Calculated properties

[MS2] Cu2SrO2 [I41/amd, #141], Cd_{Cu}, 25% Cd: calculated largest energy gap near the Fermi level = 0.406 eV, calculated HOMO-LUMO energy gap ΔEHL = 0.000 eV [measured: Cu2SrO2 (I41/amd): optical gap 3.34 eV (at an unstated temperature, by spectroscopic ellipsometry, on a polycrystal)]
[BLYP+D3] Zn5CdTe6 [P-4m2, #115], Li_{Zn} (site 3 of 3), 1 in 10: calculated largest energy gap near the Fermi level = 1.186 eV, calculated HOMO-LUMO energy gap ΔEHL = 0.000 eV
[BLYP] β-trisilicon tetranitride: calculated largest energy gap near the Fermi level = 4.536 eV, calculated HOMO-LUMO energy gap ΔEHL = 4.536 eV [measured: Si3N4 (amorphous): band gap 5.0 eV (approximate value)]
[hybrid DFT (HSE06)] CrRbI3 [P-1, #2], neutral V_{Cr} (site 2 of 2), 30-atom cell: calculated largest energy gap near the Fermi level = 0.845 eV, M_tot per cell = 18 μ_B, highest spin magnetic moment among all atomic sites = 3.651 μ_B
[hybrid DFT (HSE06)] tetragonal YOCl [P4/nmm]: calculated largest energy gap near the Fermi level = 6.497 eV, calculated HOMO-LUMO energy gap ΔEHL = 6.497 eV
[hybrid DFT (HSE06)] YHBrI, neutral V_{H} in a sheet, 36-atom cell: calculated largest energy gap near the Fermi level = 2.347 eV, calculated HOMO-LUMO energy gap ΔEHL = 1.303 eV, M_tot per cell = 1 μ_B
[hybrid DFT (HSE06)] inverse perovskite SnCa3O, Bi_{Sn}, 25% Bi: calculated largest energy gap near the Fermi level = 0.489 eV, calculated HOMO-LUMO energy gap ΔEHL = 0.000 eV
[hybrid DFT (HSE06)] 8H-carborundum, Nb_{Si} (site 2 of 4), 4.17% Nb: calculated largest energy gap near the Fermi level = 2.373 eV, calculated HOMO-LUMO energy gap ΔEHL = 0.000 eV [measured: undoped SiC (8H, P63mc): band gap 2.86 eV (indirect, exciton gap)]
[hybrid DFT (HSE06)] Al3P2As [Pm], neutral Li interstitial, 48-atom cell: calculated largest energy gap near the Fermi level = 1.879 eV, calculated HOMO-LUMO energy gap ΔEHL = 0.000 eV
[hybrid DFT (HSE06)] GaBiO3 [Pmc21, #26], neutral V_{O} (site 3 of 3), 30-atom cell: calculated largest energy gap near the Fermi level = 2.091 eV, calculated HOMO-LUMO energy gap ΔEHL = 2.091 eV
[r²SCAN0] KO2Cl [Cmcm, #63]: calculated largest energy gap near the Fermi level = 5.217 eV, calculated HOMO-LUMO energy gap ΔEHL = 5.217 eV
[DFT-LDA] silver monochloride [R3m, #160]: calculated largest energy gap near the Fermi level = 0.934 eV, calculated HOMO-LUMO energy gap ΔEHL = 0.934 eV [measured: AgCl (Fm-3m): band gap 3.2 eV (298 K)]
[hybrid DFT (HSE06)] ZnBe3S2Se2 [Cmm2, #35], Br_{S}, 1 in 8: calculated largest energy gap near the Fermi level = 3.315 eV, calculated HOMO-LUMO energy gap ΔEHL = 0.000 eV
[DSH] Mg3CdSn2O8 [C2/m]: calculated largest energy gap near the Fermi level = 4.640 eV, calculated HOMO-LUMO energy gap ΔEHL = 4.640 eV
[hybrid DFT (HSE06)] zinc-blende aluminium nitride, Mo_{Al}, 1 in 16 (remark: doubtful: the moment doesn't fit the electron count, so bands are partly filled on this k-mesh): calculated largest energy gap near the Fermi level = 1.908 eV, calculated HOMO-LUMO energy gap ΔEHL = 0.000 eV, M_tot per cell = 2.25 μ_B, highest spin magnetic moment among all atomic sites = 1.819 μ_B [measured: undoped AlN (zinc blende, F-43m): band gap 5.34 eV (indirect)]
[hybrid DFT (HSE06)] Sn5MgTe6 [C2/m, #12], Ga_{Sn} (site 2 of 3), 1 in 15: calculated largest energy gap near the Fermi level = 0.291 eV, calculated HOMO-LUMO energy gap ΔEHL = 0.000 eV
[hybrid DFT (HSE06)] Zn3CdS2Te2 [P3m1, #156]: calculated largest energy gap near the Fermi level = 1.314 eV, calculated HOMO-LUMO energy gap ΔEHL = 1.314 eV
[r²SCAN+D3(BJ)-ATM] sodalite-type C4A3, Sb_{Ca}, 1 in 8: calculated largest energy gap near the Fermi level = 2.276 eV, calculated HOMO-LUMO energy gap ΔEHL = 0.000 eV
[DD-r²SCANH] Zn3HgCd2Se6 [Cm, #8], neutral V_{Se} (next to 2 Cd and 2 Zn), 36-atom cell (remark: doubtful: the step to a band edge, which was taken from another method's bands, may not hold here): calculated largest energy gap near the Fermi level = 2.168 eV, calculated HOMO-LUMO energy gap ΔEHL = 2.168 eV
[DFT-LDA] Bi3O4Br [P4/mmm, #123]: calculated largest energy gap near the Fermi level = 0.856 eV, calculated HOMO-LUMO energy gap ΔEHL = 0.856 eV
[M05] Cs2NbOCl5 [I4mm], Br substituting for Cl (site 1 of 2), 1 in 20: calculated largest energy gap near the Fermi level = 4.038 eV, calculated HOMO-LUMO energy gap ΔEHL = 4.038 eV
[DFT (PBEsol)] ZrSiO4 [I41/amd], Cd substituting for Si, 1 in 6: calculated largest energy gap near the Fermi level = 3.155 eV, calculated HOMO-LUMO energy gap ΔEHL = 0.267 eV [measured: undoped ZrSiO4 (body-centred tetragonal, I41/amd): band gap 6.5 eV (approximate experimental value)]
[revTPSS] majindeite (Mo3Mg2O8) (remark: doubtful: a label or description may not fit the structure that was computed): calculated largest energy gap near the Fermi level = 0.901 eV, calculated HOMO-LUMO energy gap ΔEHL = 0.901 eV
[HSE06+D3(BJ)] In4Ga4Se7Te [P1], neutral Te-on-In antisite (site 4 of 4), 32-atom cell: calculated largest energy gap near the Fermi level = 0.844 eV, calculated HOMO-LUMO energy gap ΔEHL = 0.844 eV, M_tot per cell = 1 μ_B, highest spin magnetic moment among all atomic sites = 0.339 μ_B
[DFT (r2SCAN)] ZnCd2Mg3S6 [P3m1, #156], neutral V_{Zn}, 48-atom cell: calculated largest energy gap near the Fermi level = 2.296 eV, calculated HOMO-LUMO energy gap ΔEHL = 0.000 eV
[DFT (r2SCAN)] pyrochlore-type indium pyrosilicate, Pb_{In}, 1 in 8 (remark: doubtful: the moment doesn't fit the electron count, so bands are partly filled on this k-mesh): calculated largest energy gap near the Fermi level = 1.236 eV, calculated HOMO-LUMO energy gap ΔEHL = 0.000 eV
[DSH] Sr2MnGe2OS6 [P-421m], Cl substituting for O, 1 in 4 (remark: not the ground state; doubtful: the k-mesh, or the interpolation on it, may be too coarse): calculated largest energy gap near the Fermi level = 2.782 eV, calculated HOMO-LUMO energy gap ΔEHL = 1.058 eV [measured: undoped Sr2MnGe2OS6 (tetragonal, P-421m): band gap 3.2 eV]
[DD-RSH-CAM] MnBa2Te3 [Pnma, #62] (remark: not the ground state): calculated largest energy gap near the Fermi level = 2.101 eV, calculated HOMO-LUMO energy gap ΔEHL = 2.101 eV, highest spin magnetic moment among all atomic sites = 4.707 μ_B
[AM05] MgB2GeO6 [R-3, #148]: calculated largest energy gap near the Fermi level = 4.541 eV, calculated HOMO-LUMO energy gap ΔEHL = 4.541 eV
[hybrid DFT (HSE06)] GaAl3P3As [Pm]: calculated largest energy gap near the Fermi level = 2.031 eV, calculated HOMO-LUMO energy gap ΔEHL = 2.031 eV
[DFT (PBEsol)] BaH4O2I2 [C2/c, #15], S_{I}, 1 in 8: calculated largest energy gap near the Fermi level = 2.630 eV, calculated HOMO-LUMO energy gap ΔEHL = 0.745 eV
[M11] KZrSe2F [P21/m]: calculated largest energy gap near the Fermi level = 6.768 eV, calculated HOMO-LUMO energy gap ΔEHL = 6.768 eV